Computed values

Compound, Space group, System, Method, V/N [Å^3/atom], measured
Cr₃F₇, No. 12, -, r2SCAN+U, 13.1, -
K2NiCoCl6, P4/mmm, -, r2SCAN+U+rVV10, 22.5, -
Zr₇B₁₀S₂, No. 187, -, DFT-PBE, 11.7, -
Pt₂C₂O₂Cl₃, No. 1, no spin, r2SCAN+D4, 20.3, -
Cu₂NaSb₂, No. 139, -, r2SCAN+rVV10, 21.0, -
KSi2BO6, R3, -, DFT-r2SCAN, 12.8, KSi2BO6 (P212121): volume = 12.23 Å³/atom (diffraction)
beryllium diboride, No. 216, -, DFT-r2SCAN, 6.7, -
Ac₂GeI₂, No. 166, -, r2SCAN+rVV10, 41.2, -
AgPdF3, R-3c, -, DFT-r2SCAN, 13.9, -
CaHg2, P6/mmm, -, DFT-r2SCAN, 25.2, -
PbPdEr, No. 189, -, DFT-PBE, 22.7, -
RbBaCrF5, I4/mmm, -, r2SCAN+U+rVV10, 16.6, -
RbC₂N₃, No. 146, no spin, DFT-r2SCAN, 14.2, RbC2N3 (Pbcm): volume = 18.06 Å³/atom (diffraction)
tin, No. 166, no spin, DFT-r2SCAN, 41.1, "Sn (I41/amd): volume = 27.06 Å³/atom (298 K, diffraction)"
SbAs₃Se₆, No. 4, -, r2SCAN+rVV10, 27.1, -
Lu₂C, No. 166, -, r2SCAN+rVV10, 20.3, -
SbCl3, Pnma, -, r2SCAN+rVV10, 28.2, -
NiLi₂F₆, No. 136, -, DFT-r2SCAN, 9.8, -
Ge₂HS₄Br, No. 1, -, r2SCAN+D4, 23.8, -
La2CuCoO6, R-3, -, r2SCAN+rVV10, 11.3, -
Bi₂OCl₂F₂, No. 12, -, r2SCAN+rVV10, 17.9, -
Ir₃ScB₂, No. 189, -, DFT-r2SCAN, 12.8, -
potassium tetrachloropalladate(II), No. 123, -, HSEsol, 28.7, volume = 28.77 Å³/atom (diffraction)
ULaS₃, No. 62, -, DFT-r2SCAN, 24.0, -
SnPt₂Y, No. 225, -, DFT-r2SCAN, 19.5, -
AgTeO₃, No. 11, -, DFT-r2SCAN, 13.8, -
CuLi₂RbS₂, No. 139, -, r2SCAN+rVV10, 21.4, -
CeRh3C, Pm-3m, -, DFT-r2SCAN, 14.8, -
AlCuK₂C₆, No. 74, -, DFT-r2SCAN, 18.4, -
Na3SbS4, I-43m, -, DFT-r2SCAN, 23.1, Na3SbS4 (P-421c): volume = 23.39 Å³/atom (diffraction)
Ba2Sc2O5, P4/mmm, -, DFT-r2SCAN, 15.7, -
YbZnSn, P63mc, -, DFT-r2SCAN, 22.8, volume = 23.32 Å³/atom (diffraction)